DFT results

r²SCAN predicts that PdCu2Te6 (#162) (+1.5% biaxial strain in the (0001) plane) has a volume of 24.4 Å³/atom.
SCAN predicts that zinc-blende cadmium selenide (#216) has a volume of 28.5 Å³/atom. When CdSe (P63mc) is measured, the volume is 28.05 Å³/atom (diffraction).
r²SCAN predicts that Ta4Nb7 (#2) (at 9 GPa) has a volume of 17.3 Å³/atom.
BEEF-vdW predicts that LaAu2Si2 (P4/nmm) has a volume of 20.3 Å³/atom. Measurements on LaAu2Si2 (I4/mmm) find a volume of 19.15 Å³/atom (diffraction).
GGA-PBEsol predicts that ScLu2TaO7 (Cmcm) has a volume of 12.2 Å³/atom.
GGA-PBEsol predicts that Nb2MnSe4 (#12) (spins ferromagnetic) has a volume of 19.1 Å³/atom.
GGA-PBEsol predicts that HfZrNi8As4 (#65) (-2% biaxial strain in the (100) plane) has a volume of 12.7 Å³/atom.
GGA-PBEsol gives ScV2 (#191) a volume of 15.9 Å³/atom.